DFT results

Task: estimate the SOGGA11 result for Al₇P₆Sb (space group R3m) (remark: doubtful: it includes the strain energy of another functional's geometry).
Answer: enthalpy of formation -0.66 eV per atom

Q: What does HSE give for wurtzite GaP (space group P63mc) (-0.75% biaxial strain in the (11-20) plane)?
A: The calculated VBM–CBM gap is 2.07 eV.
In the lab, GaP (wurtzite, P63mc) shows a band gap of 2.13 eV (nanostructure, 4 K).

Q: What does r²SCAN give for Ti₄P₅ (space group I4/m)?
A: The volume is 16.7 A^3/atom.

Q: What does N12 give for AgAu (space group Pmma) (remark: without LO-TO splitting)?
A: The maximum zone-center phonon frequency (no LO-TO splitting) is 160 1/cm.

Task: estimate the r²SCAN result for In₇As₂Sb₅ (space group R3m).
Answer: a 4.550 Å, c 77.96 Å, mass per unit volume 5.568 g cm⁻³ and avg. NN distance rNN 2.753 Å

Q: What does HISS give for ordered Ga₀.₇₅Al₀.₂₅As₀.₂₅P₀.₇₅ (space group Pm)?
A: The calculated minimum direct band gap is 2.395 eV.

Q: What does PET-MAD-S 1.6+D3(BJ) (machine-learned potential) give for MgLaCuP₂ (space group P3m1) (-0.8% biaxial strain in the (11-20) plane)?
A: The volume is 20.0 A^3/atom.

Q: What does GGA-PBEsol give for ordered Mg₀.₅Hg₀.₂₅Zn₀.₂₅Se (space group P-4m2)?
A: The bulk modulus is 52 GPa.